Calculated properties

Formula	Space group	System	Method	Remark	Result	lab value
GeSi5	I-4m2	-3% uniaxial strain parallel to [110]	GFN1-xTB (tight binding)	-	strain energy 5.351 meV atom⁻¹; applied uniaxial stress (σ > 0 for tension) -2.487 GPa	-
AuCaGa6	P4/mmm	-	BLYP	-	near-Fermi-level density of states (DOS, window half-width ≈ 0.2 eV) 0.267 states/eV per atom	-
Cu4Mg3Y	P4/mmm	-	OFR2	-	average volume per atom 16.5 A^3/atom	-
BrGaH	C2/m	-	PBEsol	-	average nearest-neighbor distance at the 7-coordinate Ga site 3.039 angstrom	-
CdHgTe2	Pmm2	-	MACE-MPA-0 (machine-learned potential)	without LO-TO splitting	highest-frequency Γ mode without LO–TO splitting 142 cm^-1	-
InAlN2	R-3m	-	r²SCAN	-	a-axis lattice constant 3.076 angstrom; unit-cell edge length c 15.29 angstrom; mass per unit volume 6.754 g cm⁻³; mean NN distance 2.140 angstrom; min. N–1NN distance 2.091 angstrom; longest N bond length in the first coordination shell 2.289 angstrom	-
Ag2AuPt	R3m	-	EAM (force field)	-	bulk modulus 132 GPa	-
Nb2RhTa3	P4/mmm	-	PBEsol	-	electron-phonon resistivity at 300 K 19.2 uOhm cm	-
Au3O6ScY2	C2/m	-	vdW-DF2	doubtful: it includes the strain energy of another functional's geometry	formation energy from the elements -2.52 eV/atom	-
Mg3Se2Te	Imm2	-	r²SCAN	-	calculated Eg^dir 2.759 eV	-
Cl (chlorine)	P21/c	-	r²SCAN+D3(BJ)	-	average volume per atom 27.3 A^3/atom	Cl (Cmce): volume 29.05 Å³/atom (diffraction)
InRu2Y3	P4/mmm	+2% biaxial strain parallel to (110)	HSE06	-	lowest zone-center optical phonon frequency (negative if imaginary) 62.54 cm^-1	-
Al4SeS5	Cm	-	HSE06+D3(BJ)	-	directionally averaged hole effective mass (harmonic mean) 0.536 m₀; shear modulus (VRH average) 30.17 GPa; aggregate Young's modulus Y (VRH) 75.69 GPa; highest Gamma-point phonon wavenumber of the calculated cell 552.5 cm^-1; mixing energy relative to Al2Se3 and Al2S3 in the P3m1 structure 1.403 meV atom⁻¹; Hill-averaged Poisson ratio 0.254	-
NaAgCdSiTe4	I-4	-	PET-OMat-S (machine-learned potential)	-	formation energy from the elements -0.35 eV/atom	-
Gd2BiO2	I4/mmm	+1% biaxial strain in the (001) plane	PBEsol	-	average volume per atom 20.5 A^3/atom	-
AgAlO2	P63/mmc	-	B3PW91	-	calculated Eg^dir 4.425 eV	-
cubic aluminum arsenide	-	+1% biaxial strain parallel to (111)	r²SCAN	-	strain energy 2.420 meV atom⁻¹; average in-plane stress (tensile positive) 1.669 GPa	-
AlN3Sc2	Pmmm	-	PBEsol	-	lowest zone-center optical phonon frequency (negative if imaginary) 113.0 cm^-1	-
HgLiN	R3m	in the LiCdN lattice	PBEsol	-	near-Fermi-level density of states (DOS, window half-width ≈ 0.2 eV) 0.206 states/eV per atom	-
ZnSe (zinc selenide)	P3m1	(0001)-plane biaxial strain: +3%, cell clamped out of plane	PBEsol	-	strain energy 18.14 meV atom⁻¹; average in-plane stress (tensile positive) 4.052 GPa	-
antiperovskite BPbSc3	-	-	PBEsol	-	shear modulus (VRH average) 70.43 GPa; aggregate Young's modulus Y (VRH) 165.5 GPa; C11 199.1 GPa; C12 27.73 GPa; C44 61.76 GPa; Hill-averaged Poisson ratio 0.175	-
LaNi2Mg	R-3m	on the lattice of LaNi2In	r²SCAN+SOC	-	near-Fermi-level density of states (DOS, window half-width ≈ 0.2 eV) 0.614 states/eV per atom; average Fermi velocity 3.523 10⁵ m/s	-
Cl4HgPbTl2	C2/m	-1% biaxial strain parallel to (100)	SevenNet-l3i5 (machine-learned potential)	doubtful: it relaxed to a cell whose proportions differ from the given one's by over 8%	average volume per atom 34.4 A^3/atom	-
Pt8Re	I4/mmm	-	HSEsol	-	average volume per atom 14.7 A^3/atom	-
GaInLi2S3Se	P1	-	mTASK	-	electron effective mass m* 0.62 m₀	-
CaCuIn5	P4/mmm	-	PBEsol	-	formation energy from the elements -0.21 eV/atom	-
Mg5Ni	P4/mmm	-	OFR2	-	calculated energy gap 0.00 eV	-
P3Se2TeY6	C2/m	in the Sc6P3TeSe2 lattice	PBEsol	-	near-Fermi-level density of states (DOS, window half-width ≈ 0.4 eV) 0.292 states/eV per atom	-
SrSnTeO6	P312	-	r²SCAN	-	ε(0) 8.7	-
Cs2Rb6SeTe3	Fmm2	-	r²SCAN	-	average volume per atom 51.8 A^3/atom	-
La3OY	Pm-3m	at 2 gigapascals	AM05+SOC	-	near-Fermi-level density of states (DOS, window half-width ≈ 0.2 eV) 0.858 states/eV per atom	-
Al3As5BGa	R3m	in the InAl3BAs5 lattice	r²SCAN	-	mean NN distance 2.376 angstrom; average nearest-neighbor distance at the 4-coordinate Ga site 2.463 angstrom	-